First-principles data

WC run on CsAgF3 (space group I4/mcm), +0.8% isotropic strain within the (001) plane finished: volume = 17 Å3/atom [expt.: unstrained CsAgF3 (I4/mcm): volume 17.94 Å³/atom (diffraction)]
MACE-MPA-0 (machine-learned potential) run on ordered Ta1.5Nb0.5Se5 (space group P4mm) finished: enthalpy of formation = -0.3 eV per atom
DFT (PBEsol) run on NbWO4 (space group Pmn2_1) finished: enthalpy of formation = -2.3 eV per atom
DFT (PBEsol) run on HfNbCN (space group P4/mmm) finished: C13 = 118.6 GPa, C33 = 607.6 GPa, C44 = 150.2 GPa, Poisson's ratio (Voigt–Reuss–Hill average) = 0.236, polycrystalline P-wave velocity = 7.120 km s⁻¹, transverse elastic wave velocity in the polycrystal = 4.184 km s⁻¹
DFT (PBE) run on ordered Hf0.5Ti0.5SSe, two-dimensional crystal (remark: doubtful: the gap is so narrow that the bands may be crossed or inverted) finished: calculated electronic band gap = 0.1 eV
r2SCAN meta-GGA run on simple cubic antimony, at 6 GPa (remark: doubtful) finished: density of states within about 0.2 eV of the Fermi energy = 0.414 states/eV per atom
DFT (PBEsol) run on ordered FeS0.25Te0.75 (space group Pmm2), +2% biaxial strain parallel to (100), zero out-of-plane strain (remark: doubtful) finished: ⟨dNN⟩ = 2.356 angstrom, shortest bond length from Te to its first coordination sphere = 2.487 angstrom, longest center-to-vertex distance in the Te coordination polyhedron = 2.557 angstrom
PET-OMAD-S (machine-learned potential) run on W2Ta3 (space group Fmmm), ε_[100] = -3%, uniaxial finished: volume = 17 Å3/atom
r²SCAN+D3(BJ) run on InB7P8 (space group Pmm2) finished: volume = 18 Å3/atom
DFT (PBEsol) run on Sb3Fe2AlO9 (space group Cmmm) finished: volume = 11 Å3/atom
DFT (PBE) run on rock-salt RbCl (space group Fm-3m) finished: conduction-band effective mass = 0.44 m₀ [expt.: electron mass 1.03 m_e (polaron mass, cyclotron resonance)]
DFT-LDA run on AuNiPdSb (space group P3m1) (remark: doubtful) finished: density of states within about 0.2 eV of the Fermi energy = 0.657 states/eV per atom, mean Fermi speed = 3.818 10⁵ m/s
DFT (PBEsol) run on Sr2ZrTaO6 (space group P4/mmm) finished: volume = 14 Å3/atom
r2SCAN meta-GGA run on SnMgO2, two-dimensional crystal, uniaxially strained by +1.5% along a shortest lattice vector finished: elastic strain energy = 0.945 meV per atom, uniaxial membrane stress (negative in compression) = 0.545 N/m
DFT (PBEsol) run on AlBN2 (space group R3m), -2% isotropic strain within the (0001) plane finished: volume = 8 Å3/atom
MACE-MPA-0+D3(BJ) (machine-learned potential) run on CdAl2Te4 (space group Fd-3m) finished: polycrystalline P-wave velocity = 3.664 km s⁻¹, transverse elastic wave velocity in the polycrystal = 1.718 km s⁻¹, elastic Debye temperature θD = 187.9 K